formula & space group & system & expt. & theory & remark & result \\
\hline
LiInO2 & P3m1, no. 156 & - & - & GGA-PBEsol & - & density 5.414 g/cm³; mean distance to the nearest neighbour 1.999 Å; lattice constant a 3.222 Å; lattice constant c 5.244 Å; mean distance from the In site to its 6 nearest neighbours 2.202 Å \\
Ti2ZrVGe2 & P-4m2, no. 115 & - & - & r2SCAN+rVV10 & - & density of states within about 0.2 eV of the Fermi level 0.854 states/eV per atom \\
Sc3Pd2Ni & P4/mmm & -1% uniaxial strain along [110] & - & optB88-vdW & - & volume 17.1 Å³/atom \\
Cu2AlBSe4 & I-4 & - & - & PET-MAD-S 1.6 (machine-learned potential) & - & shear modulus (Hill average) 36.71 GPa; Young's modulus (Hill average) 94.62 GPa; elastic constant C11 105.8 GPa; elastic constant C12 58.39 GPa; elastic constant C13 59.57 GPa; elastic constant C33 105.7 GPa \\
GeHfN2O & Cm, no. 8 & - & - & HSE06 hybrid DFT & - & theoretical smallest direct gap 3.619 eV \\
CuAgB2S2Se2 & C2, no. 5 & - & - & GGA-PBEsol & - & formation energy -0.20 eV/atom \\
MoCoSi & P-62m, no. 189 & - & - & HSE06 hybrid DFT & doubtful: it includes the strain energy of another functional's geometry & formation energy -0.23 eV/atom \\
Ti4N3O & Cmmm, no. 65 & - & - & r2SCAN meta-GGA & - & theoretical band gap 0.00 eV \\
VPt2Se4Te2 & C2/m, no. 12 & - & - & rVV10+SOC & - & density of states within about 0.2 eV of the Fermi level 0.579 states/eV per atom; largest spin moment on one atom 1.588 μB; largest orbital moment on one atom, in size 0.067 μB \\
ZrHf2TaN4 & P2/m, no. 10 & - & - & SevenNet-0 (machine-learned potential) & - & shear modulus (Hill average) 77.16 GPa; Young's modulus (Hill average) 212.9 GPa; Poisson's ratio (Hill average) 0.380; longitudinal speed of sound in a polycrystal 5.702 km/s; transverse speed of sound in a polycrystal 2.510 km/s; elastic Debye temperature 372.5 K \\
In7As2Sb5 & R3m, no. 160 & uniaxial strain ∥ [11-20]: +1.5% & - & PET-MAD-S 1.6 (machine-learned potential) & - & volume 33.2 Å³/atom \\
Na2Li2SSe & P4mm & - & - & DFT-LDA & doubtful: it includes the strain energy of another functional's geometry & formation energy -1.26 eV/atom \\
Sn2Pb3Si3 & Cmm2, no. 35 & under biaxial strain of +1% in the (001) plane & - & PET-MAD-S 1.6 (machine-learned potential) & without LO-TO splitting & highest zone-center phonon 388 cm-1 \\
MgV2O2F8 & C2/m & - & - & r2SCAN+rVV10 & - & theoretical band gap 3.76 eV \\
Cs2Ag2Cd2Te3Se & C2 & - & - & r2SCAN-L & - & formation energy -0.73 eV/atom \\
L12 TiPd3 & - & - & - & GGA-PBEsol & - & density of states within about 0.2 eV of the Fermi level 0.574 states/eV per atom; mean Fermi velocity 2.061 10⁵ m/s \\
Ag4TeS7 & P1, no. 1 & under biaxial strain of +3.6% in the (001) plane, other dimensions fixed & - & r2SCAN meta-GGA & - & mean distance to the nearest neighbour 2.327 Å; shortest distance from Te to its first shell of neighbours 2.357 Å; longest distance from Te to its first shell of neighbours 2.415 Å \\
Bi2GeO5 & Cmc21, no. 36 & under biaxial strain of +1.5% in the (100) plane, other dimensions fixed & Bi2GeO5 (orthorhombic, Cmc21): optical gap 3.35 eV (powder, nanostructure, from absorption edge near 370 nm, nanosheet microflowers, UV-vis diffuse reflectance) & vdW-DF-cx & - & theoretical band gap 2.48 eV \\
Pt2Pd3 & I4/mmm & +1% biaxial strain in the (110) plane & - & r2SCAN-L & - & volume 15.5 Å³/atom \\
Nb3MoS8 & R3m, no. 160 & under biaxial strain of +1.5% in the (0001) plane & - & optB88-vdW & - & density of states within about 0.4 eV of the Fermi level 0.698 states/eV per atom \\
Sr2AgO2I & R-3m, no. 166 & fixed Sr2AgO2Br cell & - & GGA-PBEsol & - & lowest optical phonon at the zone centre (negative if imaginary) 58.72 cm⁻¹ \\
Sc2TiZn & P4/mmm, no. 123 & - & - & GGA-PBEsol & - & density of states within about 0.2 eV of the Fermi level 1.033 states/eV per atom; mean Fermi velocity 2.031 10⁵ m/s; shear modulus (Hill average) 41.63 GPa; Young's modulus (Hill average) 106.5 GPa; elastic constant C11 123.1 GPa; elastic constant C12 47.44 GPa \\
Ba3SrTa2O9 & P-3m1, no. 164 & - & Ba3SrTa2O9 (P63/mmc): volume 16.34 Å³/atom (diffraction) & TM & - & volume 15.6 Å³/atom \\
PtIrAl2 & Fm-3m & - & - & GAM & without LO-TO splitting & highest zone-center phonon 335 cm-1 \\